NbFeSb (niobium iron antimonide) in No. 216, at 6 GPa by PET-OMAD-S (machine-learned potential) → volume 16 Å³ per atom
TaAu in No. 221 by EAM (force field) → volume 18 Å³ per atom
cubic scandium nitride by PBEsol → volume 11 Å³ per atom [experiment: volume 11.46 Å³/atom (diffraction)]
ZnTe (zinc telluride) in No. 216, -0.8% biaxial strain in the (001) plane by Stillinger-Weber (force field) → volume 28 Å³ per atom [experiment: unstrained ZnTe (F-43m): volume 28.22 Å³/atom (diffraction)]
MgZnSSe in No. 156, at 1.5 GPa by MS2 → volume 22 Å³ per atom
InAlP₂ in No. 156, -4.5% biaxial strain in the (0001) plane by PBE → volume 22 Å³ per atom
MgCd2S3 in I-4m2 by PBE → volume 26 Å³ per atom
HfNbB₂ in No. 166 by SevenNet-0 (machine-learned potential) → volume 13 Å³ per atom
Mo in Im-3m by LDA → volume 15 Å³ per atom [experiment: volume 15.57 Å³/atom (diffraction)]
ZrTaC₂ in No. 123, 1 + 1 superlattice by PBEsol → volume 12 Å³ per atom
Cd₃HgS₄ in No. 8 by PET-OMAD-S (machine-learned potential) → volume 25 Å³ per atom
CsCl-type ScCu by PBEsol → volume 17 Å³ per atom [experiment: volume 17.26 Å³/atom (diffraction)]
Pt in Fm-3m by PBE → volume 16 Å³ per atom [experiment: volume 15.09 Å³/atom (diffraction)]
antifluorite rubidium selenide in No. 225 by r²SCAN → volume 44 Å³ per atom [experiment: volume 42.97 Å³/atom (diffraction)]
B4 zinc oxide, at 6 GPa by LDA → volume 11 Å³ per atom [experiment: ZnO (P63mc) at ambient pressure: volume 11.90 Å³/atom (298 K, diffraction)]
L10 TiGa by PBEsol → volume 15 Å³ per atom